Formula & Symmetry & System & Theory & Remark & Result & lab value \\
\hline
InGa$_3$As$_2$Sb$_2$ & R3m & constrained to the InAl$_3$As$_2$Sb$_2$ lattice & PBEsol & - & density of states within about 0.2 eV of the Fermi level 0.035 states/eV per atom & - \\
Mg3CaO4 & Cmmm & - & PBEsol & without LO-TO splitting & highest zone-center phonon 569 cm⁻¹ & - \\
Ti$_3$Ta$_3$C$_2$N$_4$ & P3m1 & - & HSE06 & - & calculated band gap 0.00 eV & - \\
SrGe2Br5Cl & Cm & - & AM05 & doubtful: it includes the strain energy of another functional's geometry & formation energy -1.13 eV per atom & - \\
AsNO & I212121 & on the lattice of PNO & revTPSS & - & calculated smallest direct gap 3.416 eV & - \\
YNiC$_2$ & Amm2 & - & PBEsol & - & transverse speed of sound in a polycrystal 4.170 km/s; elastic Debye temperature 604.7 K & YNiC2 (Cm): Debye temperature 620 K (polycrystal, calorimetric, relaxation calorimetry) \\
skippenite (Bi$_2$Se$_2$Te) & - & (0001)-plane biaxial strain: +1.5% & rVV10 & without LO-TO splitting & highest zone-center phonon 153 cm⁻¹ & unstrained Bi2Se2Te (rhombohedral tetradymite-type, R-3m): highest zone-centre phonon 159 cm⁻¹ (300 K, polarised micro-Raman) \\
In$_4$Al$_3$As$_2$Bi$_5$ & R3m & - & HSE06 & - & volume 32.7 Å³ per atom & - \\
Rh$_3$Ag$_2$Sb & P-3m1 & (0001)-plane biaxial strain: +2.4% & PBEsol & without LO-TO splitting & highest zone-center phonon 225 cm⁻¹ & - \\
CsNa2LaCl6 & R3 & - & HSE06 & - & calculated smallest direct gap 6.567 eV & - \\
Li$_2$BeGeSe$_4$ & I-4 & - & r2SCAN & - & hole mass (harmonic mean over directions) 0.482 m_e & - \\
Zr2AuZn & Cmmm & - & PBEsol & - & density of states within about 0.2 eV of the Fermi level 0.918 states/eV per atom; mean Fermi velocity 4.484 10⁵ m/s; shear modulus (Hill average) 39.83 GPa; Young's modulus (Hill average) 108.0 GPa; Drude plasma energy (mean over directions) 5.879 eV; resistivity times mean free path, ρλ (mean over directions) 7.939 10⁻¹⁶ Ω m² & - \\